Formula	Space group	Case	Theory	Remark	Result	experiment
tetragonal Ru5SiSn2	No. 139	-	DFT (PBEsol)	doubtful	V/N 14.8 A^3/atom	-
4H-Ge	No. 194	shear strain of +4.5% between the [11-20] and [1-100] directions	DFT (PBEsol)	-	strain energy per atom 7.025 meV atom⁻¹; shear stress σ_s 2.149 GPa	-
monoclinic Bi2S3	No. 11	-	PBEsol0	-	calculated bandgap 2.39 eV	Bi2S3 (Pnma): band gap = 1.3 eV (298 K)
trigonal Ge3Se2Te	No. 156	-	optB88-vdW	-	V/N 26.4 A^3/atom	-
rhombohedral Al4MgSe8Zn	No. 160	-	SOGGA	doubtful: it includes the strain energy of another functional's geometry	ΔE_f -0.77 eV per atom	-
HfFe4Zr	F-43m	+2% uniaxial strain along [001], other dimensions held	DFT (PBEsol)	-	strain energy per atom 4.070 meV atom⁻¹; uniaxial tensile stress (negative in compression) 4.956 GPa	-
WCl6	R-3	-	rev-vdW-DF2	-	V/N 25.0 A^3/atom	volume = 25.50 Å³/atom (diffraction)
tetragonal HfO9Pb3Ti2	No. 123	at a pressure of 1.5 GPa	r2SCAN meta-GGA	-	unit cell dimension a 4.007 Å; cell length c 11.91 Å; mass per unit volume 9.029 g/cm3; average distance from each atom to its closest neighbor 2.130 Å; average of the 6 shortest interatomic distances from the Hf site 2.033 Å	-
B2 CuZr	-	-	DFT (PBEsol)	-	unit cell dimension a 3.225 Å; mass per unit volume 7.663 g/cm3; average distance from each atom to its closest neighbor 2.793 Å	a = 3.262 Å (experimental value quoted from Pearson's handbook); CuZr (amorphous): density = 7.3 g/cm³
CsRb2TcO4	I-4	-	PET-OMat-S (machine-learned potential)	-	lowest zone-centre optic mode frequency (negative when imaginary) 53.65 cm⁻¹	-
tetragonal Al4Cu3Rh	No. 123	-	optB88-vdW	-	density of states within about 0.2 eV of the Fermi energy 0.341 states/eV per atom	-
CaSnO3	R-3	-3% biaxial strain in the (0001) plane	GLLB-SC	doubtful	harmonic mean of the directional hole effective masses 2.779 m0	-
orthorhombic Ir3Ni4Pd	No. 25	-	PET-OMat-S (machine-learned potential)	-	ΔE_f 0.05 eV per atom	-
hexagonal Au3Ga2Sr	No. 191	-	PET-OMat-S (machine-learned potential)	-	bulk modulus K 72 GPa	-
monoclinic Al3As3Ga5Sb5	No. 6	-	PET-OMat-S (machine-learned potential)	-	Voigt–Reuss–Hill shear modulus 27.25 GPa; VRH Young's modulus 68.50 GPa; polycrystalline Poisson's ratio ν (Hill average) 0.257; empirical-model Hv 4.114 GPa; polycrystalline longitudinal sound velocity 4.224 km s⁻¹; S-wave velocity of the polycrystalline material 2.416 km s⁻¹	-
monoclinic BiGaO8Ta2	No. 8	-	DFT-LDA	-	harmonic mean of the directional hole effective masses 1.391 m0	-